Computed values

tetragonal SnAg4La5 (P4/mmm, tetragonal), under +1.12% shear between [110] and [001]
functional: r²SCAN
average nearest-neighbor distance: 3.293 angstrom
shortest Sn nearest-neighbour distance: 3.365 angstrom
longest Sn–neighbour distance in the first coordination sphere: 4.039 angstrom

rhombohedral TiSiC2 (R3m, rhombohedral), R3m configuration, 38% heteroatomic pairs
functional: GGA-PBEsol
harmonic average of the effective mass of holes over crystal directions: 1.862 m0
configurational energy relative to the ordered R3m structure containing 25% unlike pairs: 23.25 meV atom⁻¹

monoclinic C2H3AgClN (P2_1/m, monoclinic)
functional: rev-vdW-DF2
cell volume per atom: 13.5 A^3/atom

tetragonal SnNiCo2 (P4/mmm, tetragonal)
functional: SevenNet-0 (machine-learned potential)
cell volume per atom: 13.0 A^3/atom

trigonal Al2InScN4 (P3m1, trigonal), ε_[0001] = -3%, uniaxial
functional: GGA-PBEsol
remark: without LO-TO splitting
maximum zone-center phonon frequency (no LO-TO splitting): 790 1/cm

tetragonal CaB2S4 (I4/m, tetragonal)
functional: MS2
calculated band gap: 3.27 eV

ilmenite-type VCuO3 (R-3, rhombohedral)
functional: PET-MAD-S 1.6 (machine-learned potential)
cell volume per atom: 9.9 A^3/atom

tetragonal MoIn2O6 (I-42m, tetragonal)
functional: LAK
calculated E_g (direct): 3.203 eV

Fe3Co3Pd4 (P3m1)
functional: GGA-PBEsol
cell volume per atom: 12.6 A^3/atom

Zr3RhFe2Al3 (P-62m)
functional: optPBE-vdW
cell volume per atom: 16.4 A^3/atom

monoclinic CrSb3Se6S2 (C2/m, monoclinic)
functional: rev-vdW-DF2
DOS within ~0.4 eV of E_F: 0.340 states/eV per atom
spin polarization P close to the Fermi level: -0.36 %
highest spin moment of any atom: 2.289 μ_B

tetragonal SnPbO3 (I4/mcm, tetragonal), (001) plane strained biaxially by -1.5%
functional: rMS-RPBEl
cell volume per atom: 13.6 A^3/atom
measured: unstrained SnPbO3 (Fd-3m): volume 15.39 Å³/atom (diffraction)